rhombohedral Zn₂Hg₂MgTe₅ [R3m, rhombohedral] was studied in HLE17, where its hole effective mass mh* harmonically averaged over directions equals 0.208 m0.
Within PBEsol, tetragonal Nb₂TiSi₂ [P4/mbm, tetragonal] is found to have a formation energy per atom of -0.8 eV/atom.
Nb3N [P-6m2] (on the lattice of Re3N) was studied in r2SCAN, where its density of states N(E) averaged over approximately EF ± 0.2 eV equals 0.708 states/eV per atom and its mean Fermi velocity ⟨vF⟩ equals 4.031 10⁵ m/s.
Within PBEsol, tetragonal ZnMnY₂C [P4/mmm, tetragonal] is found to have an atomic volume of 18 Å³ per atom.
hexagonal GaNiMo [P6̄2m, hexagonal] was studied in HSE06, where its density of states N(E) averaged over approximately EF ± 0.2 eV equals 0.850 states/eV per atom.
orthorhombic CaSr₃K₂Rb₂Sb₄ [Fmm2, orthorhombic] was studied in SG4 (remark: doubtful: it includes the strain energy of another functional's geometry), where its formation energy per atom equals -0.7 eV/atom.
Within PBEsol, orthorhombic AuLuSrS₃ [Cmcm, orthorhombic] is found to have a calculated bandgap energy of 1.5 eV.
Within HSEsol, Li2TlPO4 [I-42m] is found to have an atomic volume of 12 Å³ per atom.
rhombohedral AgAlS₂ (silver aluminum disulfide) [R3̄m, rhombohedral] was studied in HSE06, where its atomic volume equals 20 Å³ per atom. In the lab, AgAlS2 (P3m1) shows a volume of 18.14 Å³/atom (diffraction).
RbKH2 [R3m] was studied in PBEsol, where its lowest ω_opt(Γ) (< 0 if imaginary) equals 61.12 1/cm, its ε∞ (isotropic average) equals 2.925, its directionally averaged long-wavelength refractive index equals 1.710 and its birefringence Δn (ne − no) equals 0.020.
MgZn2O3 [Immm] was studied in SevenNet-l3i5 (machine-learned potential), where its formation energy per atom equals -1.8 eV/atom.
Within PBEsol, monoclinic AlGaO₃ [Cm, monoclinic] (remark: doubtful: it relaxed to a cell whose proportions differ from the given one's by over 8%) is found to have a formation energy per atom of -2.4 eV/atom.
cubic AlCrMnW [F4̄3m, cubic] was studied in PBEsol (remark: without LO-TO splitting), where its maximum zone-center phonon frequency (no LO-TO splitting) equals 359 1/cm.
Within r2SCAN, tetragonal MnPtCo₂Cu₂ [P4/mmm, tetragonal] is found to have an atomic volume of 13 Å³ per atom.
zircon-type LuPO4 [I41/amd] (at 4 GPa) was studied in optB88-vdW, where its calculated minimum vertical band gap equals 6.136 eV. Experimentally, LuPO4 (I41/amd) at ambient pressure has a band gap of 8.27 eV (approximate).
monoclinic SnPb₂MgSe₄ [C2/m, monoclinic] (at 3 GPa) was studied in PET-OMat-S (machine-learned potential), where its lowest ω_opt(Γ) (< 0 if imaginary) equals 48.48 1/cm.
Within B3PW91, cubic KCsTe [F4̄3m, cubic] is found to have a calculated bandgap energy of 3.1 eV.
Within PBEsol, orthorhombic Sn₂Mn₄Mg₄SiGe [Imm2, orthorhombic] is found to have a bulk elastic modulus of 80 GPa.
monoclinic PtSnVSe₆ [Cm, monoclinic] was studied in r2SCAN (remark: doubtful: it includes the strain energy of another functional's geometry), where its formation energy per atom equals -0.5 eV/atom.
Within r2SCAN, orthorhombic In₂STe₂ [Imm2, orthorhombic] is found to have an atomic volume of 34 Å³ per atom.
triclinic Pt₂Se₂ClF₃ [P1, triclinic] (on the lattice of Pt2Te2ClF3) was studied in rVV10, where its lowest ω_opt(Γ) (< 0 if imaginary) equals 63.94 1/cm.
Within HSE06, CsRbCa2Sb2 [P4mm] is found to have an atomic volume of 43 Å³ per atom.
Within PBEsol, orthorhombic TlKSeS [Ima2, orthorhombic] (remark: doubtful) is found to have a static k value of 13.
trigonal Fe₂CaBa₃O₉ [P3̄m1, trigonal] was studied in HSE06 (remark: not the ground state), where its me* equals 0.47 m0.